{"compound": "rock salt InAs", "space_group": "Fm-3m", "system": "ε_[110] = -4.5%, uniaxial", "method": "GFN1-xTB (tight binding)", "remark": "without LO-TO splitting", "highest-frequency Γ mode without LO–TO splitting [cm-1]": 214, "observed": "unstrained InAs (zincblende, F-43m): highest zone-centre phonon = 217.4 cm⁻¹ (300 K, polarized micro-Raman)"}
{"compound": "K2CdSnS4", "space_group": "I-42m", "method": "SCAN0", "computed minimum direct energy gap [eV]": 4.244}
{"compound": "MgBi2HfO6", "space_group": "R3", "system": "+1.5% shear strain between [11-20] and [0001]", "method": "PBEsol", "elastic strain energy [meV per atom]": 0.428, "shearing stress (τ) [GPa]": 0.682}
{"compound": "rock-salt GeC", "space_group": "Fm-3m", "method": "PET-MAD-S 1.6 (machine-learned potential)", "cell volume per atom [Å³/atom]": 10}
{"compound": "Y2CuAgSe4", "space_group": "Cm", "method": "PBEsol", "v_L (polycrystal) [km/s]": 3.707, "shear sound speed (polycrystalline) [km/s]": 1.944, "θ_D from the mean sound velocity [K]": 226.1}
{"compound": "Pt2AgAu", "space_group": "P2/m", "system": "(001) biaxial strain, ε_∥ = +2%, ε_⊥ = 0", "method": "PBEsol", "remark": "without LO-TO splitting", "highest-frequency Γ mode without LO–TO splitting [cm-1]": 182}
{"compound": "ordered Ba0.5Sr0.5Al2S2Se2", "space_group": "C222", "system": "at a pressure of 4 GPa", "method": "DD-RSH-CAM", "computed minimum direct energy gap [eV]": 4.970}
{"compound": "Rb2PN5", "space_group": "Fmmm", "method": "HSE06", "remark": "doubtful: it includes the strain energy of another functional's geometry", "ΔE_mix vs. I4/mcm RbN3 and I4/mcm RbP3 [meV per atom]": 115.8}